DFT results

formula	space group	system	theory	remark	result	expt.
GeSc2SeTe3	Imm2	+1.5% uniaxial strain along [001]	PET-OMAD-S (machine-learned potential)	-	volume 27.2 Å³ per atom	-
Ru2Co3Ag5	P-6m2	-	PBE	-	density of states within about 0.2 eV of the Fermi level 0.825 states/eV per atom; spin polarisation near the Fermi level -14.67 %; largest spin moment on one atom 1.494 μB	-
α-lithium metagallate	-	+1.2% [11-20] uniaxial strain	WC	-	mean electron mass 0.40 electron masses	-
Bi2TeO6	R-3	-	PBEsol	-	density 7.644 g/cm³; mean distance to the nearest neighbour 2.042 Å; lattice constant a 5.988 Å; lattice constant c 13.46 Å; mean distance from the Bi site to its 3 nearest neighbours 2.392 Å	-
YScInN3	#156	-	PBE	-	mean electron mass 0.47 electron masses	-
ordered In0.75Ga0.25	#65	-	optB86b-vdW	-	energy of formation 0.02 eV per atom	-
NaLiHg	#187	same cell size and shape as NaAuHg	SevenNet-0 (machine-learned potential)	-	shear modulus (Hill average) 7.14 GPa; Young's modulus (Hill average) 18.68 GPa; elastic constant C11 29.81 GPa; elastic constant C12 11.06 GPa; elastic constant C13 11.04 GPa; elastic constant C33 21.29 GPa	-
TaW6Mo	#10	(001)-plane biaxial strain: -1%	PBE	-	density of states within about 0.2 eV of the Fermi level 0.420 states/eV per atom; energy relative to the unstrained cell 4.847 meV/atom; mean in-plane stress, positive in tension -4.966 GPa	-
ordered Sc0.5Ga0.5BN2	#111	-0.8% [110] uniaxial strain	PBEsol	-	volume 8.9 Å³ per atom	-
Sn4S5Se3	P3m1	-1.5% biaxial strain in the (0001) plane	PBEsol0	-	computed band gap 1.47 eV	unstrained SnS1.25Se0.75 (alloy, P-3m1): optical gap = 1.71 eV (300 K, piezoreflectance)
ordered PtSn0.5Si0.5	#31	(001)-plane biaxial strain: +2%	PET-OMAD-S (machine-learned potential)	-	energy relative to the unstrained cell 8.125 meV/atom; mean in-plane stress, positive in tension 3.684 GPa	-
Zn6S2Se3Te	#8	uniaxially strained by -3.6% along [010], zero transverse strain	PBEsol	-	mean distance to the nearest neighbour 2.363 Å; shortest distance from S to its first shell of neighbours 2.300 Å; longest distance from S to its first shell of neighbours 2.321 Å	-
potassium metaniobate (KNbO3)	#221	strained +0.75% in shear between [001] and [110]	PBEsol	-	mean distance to the nearest neighbour 2.155 Å; shortest distance from K to its first shell of neighbours 2.809 Å; longest distance from K to its first shell of neighbours 2.824 Å	-
Zn7S3Se2Te2	#44	-	SevenNet-l3i5 (machine-learned potential)	-	shear modulus (Hill average) 21.35 GPa; Young's modulus (Hill average) 56.96 GPa	-
B2NP	#25	-	GFN1-xTB (tight binding)	doubtful	volume 11.8 Å³ per atom	-
SnGe4Si	#4	-	r2SCAN	-	lattice constant a 7.041 Å; lattice constant b 6.711 Å; lattice constant c 7.043 Å; density 5.038 g/cm³; mean distance to the nearest neighbour 2.447 Å; β of the conventional cell 120.0 °	-
ordered Cd0.8Hg0.2Te	#44	-	LDA	-	volume 33.3 Å³ per atom	-
TiWO5	#38	(001)-plane biaxial strain: +1.2%	r2SCAN	-	volume 13.2 Å³ per atom	-
titanium nickelide (TiNi)	#51	9 GPa	PBEsol	-	density of states within about 0.4 eV of the Fermi level 1.020 states/eV per atom	-
ordered Mn3Al0.5Ga0.5C	#225	-1.6% [111] uniaxial strain	PBE	-	lattice constant a 7.608 Å; density 6.796 g/cm³; mean distance to the nearest neighbour 2.056 Å; shortest distance from Al to its first shell of neighbours 2.671 Å; longest distance from Al to its first shell of neighbours 2.708 Å; mean transverse strain 0.491 %	-
ScInY2O6	R3	-	SevenNet-l3i5+D3(BJ) (machine-learned potential)	-	lowest optical phonon at the zone centre (negative if imaginary) 146.7 cm⁻¹	-
AuHO2	-	sheet	PBEsol	doubtful	ionization potential 6.44 eV	-
MoIrCoNi	#47	-	LDA	-	energy of formation -0.12 eV per atom	-
TiIr4Al	#216	-	MACE-MPA-0 (machine-learned potential)	without LO-TO splitting	top optical phonon 285 cm⁻¹	-